First-principles data

[DFT (r2SCAN)] Cu2CdSiTe2Se2 (space group C2), temperature: 300: lattice thermal conductivity along the most conductive direction at room temperature (BTE, r2SCAN) = 3.53 W/(m K), κL (avg., isotopically pure, 300 K, r2SCAN-BTE) = 3.38 W/(m K), 4ph scattering rate Γ_4ph normalised by the total rate for heat-carrying modes at room temperature (BTE with r2SCAN force constants) = 13.7 %, κ-weighted median phonon MFP (r2SCAN, BTE, 300 K) = 131.4 nm, κL along a at room temperature (BTE, r2SCAN) = 3.10 W/(m K), BTE-calculated b-direction phonon thermal conductivity κph at room temperature in r2SCAN = 3.51 W/(m K)
[DFT (r2SCAN)] CuHg2AlTe4 (space group I-4), temperature: 300, grain: 20: lattice contribution to the c-axis thermal conductivity at room temperature from Boltzmann transport theory at the r2SCAN level = 1.24 W/(m K)
[DFT (r2SCAN)] Mg3TcN4 (space group P2/c): total magnetic moment per atom = 0.12 μB per atom
[r2SCAN+rVV10] NiAs-type MgS (space group P63/mmc): K0 = 81 GPa [measured: MgS (Fm-3m): bulk modulus 78.9 GPa (powder, high-pressure equation of state)]
[r2SCAN+rVV10, for the best-conducting or the mean polarisation] RbY3Te4 (space group P6_3/mmc): lowest plasmon energy (best-conducting or mean polarization) = 1.54 eV
[HSE06 with spin-orbit coupling where it matters, over all directions] ZnAlAsS (space group R3m): effective mass of electrons = 0.21 m_e
[r2SCAN+rVV10] Ta13W3 (space group Amm2): calculated density = 17.29 g/cc, E_hull (compound itself excluded from the hull) = 21 meV/atom, cohesion energy = 8.38 eV atom⁻¹, DOS(EF) = 1.04 per eV per atom
[DFT (r2SCAN)] LaSiTe3 (space group P2_1/c): rigidity modulus = 17 GPa, Young's modulus E = 45 GPa
[DFT (r2SCAN)] L21 Au2TiIn: calculated energy gap = 0.00 eV
[DFT (r2SCAN)] CaSc2Pt3 (space group P4/mmm): K0 = 111 GPa
[an optimally tuned hybrid (PBE-based, with a spin-orbit correction)] Cs2Te3 (space group Cmc2_1): excess of the minimum direct energy gap over Eg as predicted by the optimally tuned hybrid = 0.06 eV
[r2SCAN+U] Ni2FeSbO6 (space group R3): maximum local magnetic moment = 3.97 Bohr magnetons, spontaneous magnetization = 0.00 T, FM stabilisation energy against the most favourable competing order = -29 meV per magnetic atom